Simulation summary

Fr₂NaInF₆ [#225]
functional: PBEsol
isotropic Poisson ratio (VRH): 0.288
longitudinal wave speed cL in a polycrystal: 3.112 km s⁻¹
aggregate shear-wave velocity VS: 1.699 km s⁻¹
Debye characteristic temperature from elastic data: 214.8 K

Li3AgGe2O6 [P21]
functional: PBEsol
cell volume per atom: 11.9 Å3/atom

rhombohedral Sb2Te3 [R-3m], -1.6% uniaxial strain along [1-100]
functional: rVV10
remark: without LO-TO splitting
highest-frequency Γ mode without LO–TO splitting: 157 cm^-1
measured: unstrained Sb2Te3 (rhombohedral layered tetradymite type, R-3m): highest zone-centre phonon = 165.3 cm⁻¹ (single crystal, 300 K, Raman spectroscopy)

Al₂InP₃ [#182], under biaxial strain of -3.6% in the (101̄0) plane
functional: GFN1-xTB (tight binding)
energy difference ΔE with respect to the unstrained lattice: 14.48 meV/atom
average in-plane stress (tensile positive): -3.392 GPa